Simulation summary

r²SCAN+rVV10 gives Tl₂DyCl₅ (#62) a bulk modulus B of 28 GPa.

r²SCAN+rVV10 gives TbAg₃Te₃ (#148) a bulk modulus B of 43 GPa.

r²SCAN+U predicts that NaNi₂IO₆ (#146) has a bulk modulus B of 127 GPa.

DFT (r2SCAN) predicts that PrAgAs₂ (#62) has a bulk modulus B of 80 GPa.

DFT (r2SCAN) predicts that U₂RuGa₈ (#123) has a bulk modulus B of 101 GPa.

DFT (PBEsol) predicts that CuCd2InS4 (I-42m) has a bulk modulus B of 68 GPa.

r²SCAN+U gives Li₄Ni₃Sn₃Sb₂O₁₆ (#8) a bulk modulus B of 134 GPa.

DFT (r2SCAN) gives TeSO5 (P-1) a bulk modulus B of 40 GPa.

DFT (r2SCAN) gives Sc₄SiN₃ (#194) a bulk modulus B of 165 GPa.

DFT (r2SCAN) predicts that LiMoS₂ (#2) has a bulk modulus B of 87 GPa.

DFT (r2SCAN) predicts that Cu₃Sn (#194) has a bulk modulus B of 124 GPa. When Cu3Sn (Pmmn) is measured, the bulk modulus is 113.8 GPa (ultrasonic pulse-echo).

DFT (r2SCAN) gives Na₅UO₅ (#12) a bulk modulus B of 62 GPa.